Computed values

hexagonal Ni₃Sn was studied in DFT-PBEsol, where its volume equals 12.4 Å^3/atom. As measured, it has a volume of 12.89 Å³/atom (diffraction).
Within DFT-PBEsol, YLuAl6 [P-6m2] (remark: doubtful) is found to have an electronic density of states near the Fermi level (within about 0.2 eV) of 0.363 states/eV per atom.
Within AM05, L10 PdCu is found to have a volume of 13.0 Å^3/atom. In experiments on PdCu (Pm-3m), the volume is 13.34 Å³/atom (diffraction).
V3C [Cmcm] was studied in r²SCAN+D3(BJ)-ATM, where its ΔE_f equals -0.44 eV atom⁻¹.
MgAg₂GeS₄ [P4̄2m] was studied in r²SCAN0, where its volume equals 22.2 Å^3/atom.
TiNbSe₄ [P2/m] was studied in optB88-vdW, where its electronic density of states near the Fermi level (within about 0.2 eV) equals 0.530 states/eV per atom.
Within DFT-PBEsol, TaNb₂W₃ [P4/mmm] is found to have a volume of 16.5 Å^3/atom.
Within hybrid DFT (HSE06), Cd2Pb2SeTe3 [R3m] (on the lattice of Cd2Hg2SeTe3) is found to have a theoretical lowest direct bandgap of 1.478 eV.
Within DFT-PBEsol, ordered SrCaMgAs₀.₅P₁.₅ [Cm] (shear strain of +2.25% between the [001] and [010] directions) is found to have a strain-induced change in total energy of 1.541 meV atom⁻¹ and a shear component of the stress tensor of 0.895 GPa.
Within MACE-MPA-0 (machine-learned potential), ordered Sc₀.₅Ga₀.₂₅Al₀.₂₅N [I4̄] is found to have a C44 of 76.95 GPa, a VRH Poisson's ratio of 0.342, a longitudinal wave speed c_L in a polycrystal of 7.186 km/s, a polycrystalline shear wave velocity of 3.519 km/s and a θ_D from elastic constants of 502.8 K.
Within PET-OMAD-S (machine-learned potential), Al₂GaB₂P₅ [Cm] (+1.5% strain applied along the [010] axis) is found to have a frequency of the lowest Γ-point optical mode (negative values denote imaginary frequencies) of 99.92 1/cm.
Within DFT-PBEsol, W₂NiPt [Pmmm] is found to have a volume of 14.1 Å^3/atom.
cubic Na₃Sb (ε = +1% along [001], all other strain components zero) was studied in TPSS, where its theoretical lowest direct bandgap equals 0.611 eV. Experiment gives Na3Sb (hexagonal, P63/mmc) a band gap of 1.1 eV (n-type photocathode).
ordered GeS₀.₅Te₀.₅ [I4̄2d] was studied in DFT-PBEsol, where its volume equals 23.9 Å^3/atom.
Within r²SCAN+D3(BJ), ordered ZrSSe₀.₅Te₀.₅ [P3m1] ((0001) in-plane biaxial strain of +1%) is found to have a frequency of the lowest Γ-point optical mode (negative values denote imaginary frequencies) of 25.84 1/cm.
Within r²SCAN+rVV10, Ba₂SrMn₂O₈ [R3̄m] ((0001) in-plane biaxial strain of +0.75%) is found to have a volume of 15.0 Å^3/atom.
BaMg₂Zn₂ [Cmmm] was studied in HSE12s (remark: doubtful), where its electronic density of states near the Fermi level (within about 0.2 eV) equals 0.485 states/eV per atom.
Within rVV10, ordered Hf₀.₂₅Zr₀.₂₅Ti₀.₅S₂ [P3m1] (remark: without LO-TO splitting) is found to have a highest optical phonon frequency at Γ of 354 1/cm.
Ti₄V₄C₃N [I4mm] was studied in HISS, where its volume equals 11.1 Å^3/atom.
Within hybrid DFT (HSE06), Al₂S₃ [Imm2] (with the lattice vectors of Al₂Se₃) is found to have a theoretical energy band gap of 3.26 eV. When unstrained Al2S3 (wurtzite) is measured, the band gap is 4.1 eV (298 K).
Zr₂C [P3̄m1] was studied in DFT (r2SCAN), where its electronic density of states near the Fermi level (within about 0.2 eV) equals 0.606 states/eV per atom and its mean carrier speed at the Fermi energy equals 3.271 10⁵ m/s.
MgHfO₃ [Cmcm] was studied in HSE06+BSE, where its E_B of the lowest-lying direct exciton equals 0.738 eV and its index of refraction at 589 nm (excitons included) equals 2.039.
SrBePH [P3m1] was studied in HSEsol, where its theoretical energy band gap equals 1.96 eV.
NiPbO₃ [R3̄] was studied in DFT (r2SCAN) (remark: doubtful: two programs disagree under PBEsol), where its ρ_calc equals 6.827 g cm⁻³ and its c-axis lattice parameter equals 21.98 Å.